Calculated properties

| crystal | space group | case | method | result | observed |
|---|---|---|---|---|---|
| Zn7BeIn8Al8O32 | Fmm2 | - | r2SCANh | volume 11.3 Å³/atom | - |
| lanthanum gold germanide (LaAu₄Ge₂) | Cmmm, #65 | (130) surface | DFT (r2SCAN) | γ_surf 0.83 J m⁻² | - |
| bismuth zinc scandium oxide (BiZn₈Sc₁₅O₃₂) | R3̄m, #166 | - | hybrid DFT (HSE06) | formation energy per atom -2.93 eV per atom | - |
| AsCuGa₂Te₂ | I4̄m2, #119 | - | DFT (r2SCAN) | r2SCAN high-frequency relative permittivity 12.34 | - |
| C₂CsO₆Pr | P1̄, #2 | - | r2SCAN+rVV10 | volume 14.7 Å³/atom | volume 14.95 Å³/atom (diffraction) |
| lutetium cobalt aluminum silicide (Lu₂CoAl₄Si₂) | I4/mmm, #139 | - | DFT (r2SCAN) | density 6.18 g cm⁻³; energy relative to competing phases -28 meV/atom; E_coh 4.72 eV per atom; Fermi-level density of states 0.21 per eV per atom | - |
| (0001)-oriented CdI2-type RhTe₂ surface | - | - | RPBE | adsorption energy of atomic hydrogen at the GGA-RPBE level 0.54 eV; RPBE adsorption energy of OH 0.89 eV; RPBE adsorption energy of H relative to that of OH -0.35 eV | - |
| pyrochlore-type O₃PbTc | - | - | the study of a magnetic slab (r2SCAN) | excess magnetic moment of the highest-moment element at the surface relative to the bulk -0.96 μ_B | - |
| ordered MgTe₀.₈Se₀.₂ | P3m1, #156 | P atom occupying a Se lattice site | the study of a defect (r2SCAN+rVV10, against HSE06's band edges, with one trapped carrier's self-interaction removed) | ΔE_f of the defect at midgap under optimal growth conditions for its formation 0.66 eV | - |
| Sr₂Rh₃Ga₉ intermetallic | C2/c, #15 | - | DFT (r2SCAN) | formation energy per atom -0.61 eV per atom | - |
| SrAgSn₃ intermetallic | I4mm, #107 | - | r2SCAN+rVV10 | rigidity modulus 11 GPa; modulus of elasticity 30 GPa | - |
| Ba24Sr11ZrO36 | Pmmm | - | DFT (r2SCAN) | bulk modulus K 80 GPa | - |
| Bi₆O₁₂Te | R3̄, #148 | neutral O monovacancy, at the O-rich extreme | r2SCAN+rVV10 | formation energy 2.53 eV | - |
| zinc tungsten nitride (ZnWN₂) | P6₃mc, #186 | - | HSE06+D3 | net magnetic moment μ 0.00 μB/atom | - |
| (0001)-oriented GeInSe surface | R3̄m, #166 | - | the study of adsorption in HSE06+D4 (starting from r2SCAN's structures) | O adsorption energy (HSE06+D4) 2.77 eV; S adsorption energy (HSE06+D4) 1.66 eV; HSE06+D4 adsorption energy difference (O minus S) 1.101 eV | - |
| cesium samarium cadmium selenide (CsSmCdSe₃) | Cmcm, #63 | - | r2SCAN+rVV10, averaged at 300 K | average hole effective mass 0.88 m_e | - |
| melilite-type Ge₂MgO₇Sr₂ | - | - | DD-r2SCANH with spin-orbit coupling | calculated band gap 7.41 eV | - |
| CaMg₆Zn₂ intermetallic | P4/mmm, #123 | - | DFT (r2SCAN) | density 2.60 g cm⁻³; energy relative to competing phases 14 meV/atom; E_coh 1.79 eV per atom; Fermi-level density of states 0.44 per eV per atom | - |
| ordered Cd₀.₂Zn₀.₈Te₀.₈S₀.₂ | Imm2, #44 | C interstitial | r2SCAN+rVV10 | calculated bandgap after insertion of a single C atom 0.68 eV | - |
| Nb₇Ni₆ intermetallic | R3̄m, #166 | - | DFT (PBEsol) | bulk modulus K 217 GPa | - |
| scandium indium sulfide (Sc₂InS₄) | Fd3̄m, #227 | - | r2SCANh | volume 22.4 Å³/atom | - |
| LaPt₅Sn₃ intermetallic | Cmcm, #63 | - | DFT (r2SCAN) | formation energy per atom -0.67 eV per atom | - |
| BiCsGeS₄ | P2₁/c, #14 | - | r2SCAN+rVV10 | elongation of the equilibrium morphology 1.18; ECS flatness 1.25; relative area of the most exposed facet family in the Wulff construction 31 %; area-weighted mean surface energy from the Wulff construction 0.28 J m⁻²; formation energy at a particle size of 5 nm -0.725 eV per atom; Wulff shape sphericity Ψ 0.86 | - |
| AsGa₇O₂₈Si₈ | P1, #1 | - | DFT (r2SCAN) | net magnetic moment μ 0.00 μB/atom | - |
| Co4Ni3 | P63/m | - | DFT (PBEsol) | maximum local magnetic moment 1.68 μ_B; saturation magnetisation μ_0M_s 1.36 T; modulus of the electron spin polarization P(E_F) 72 %; energy of the lowest non-ferromagnetic order relative to the ferromagnetic state 59 meV per magnetic atom | - |
| strontium palladium tin oxide (Sr₂₃PdSn₄O₃₂) | P2/m, #10 | treated as non-magnetic | r2SCANh | formation energy per atom -2.68 eV per atom | - |
| strontium palladium fluoride (SrPdF₅) | C2/c, #15 | - | r2SCAN+rVV10 | volume 13.1 Å³/atom | - |
| BaCuZn₂ intermetallic | Cmcm, #63 | (010) surface | DFT (r2SCAN) | work function Φ 1.94 eV | - |
| AsBePSn | Cc, #9 | Si atom occupying an As lattice site | the study of a defect (r2SCAN, against HSE06's band edges) | ΔE_f of the defect at midgap under optimal growth conditions for its formation 1.64 eV | - |
| LaAg intermetallic | Pm3̄m, #221 | - | DFT-LDA | formation energy per atom -0.22 eV per atom | - |
| (100)-oriented BN₃Zr₄ surface | Pm3̄m, #221 | - | the study of adsorption in BEEF-vdW (on RPBE's structures) | Bayesian error estimate for the CO adsorption energy (BEEF-vdW) 0.22 eV | - |
| bixbyite In₂O₃ | - | - | an optimally tuned hybrid (PBE-based) | tuned short-range Fock exchange fraction α 21.9 %; spread of the Wannier function used for tuning 1.40 Å² | - |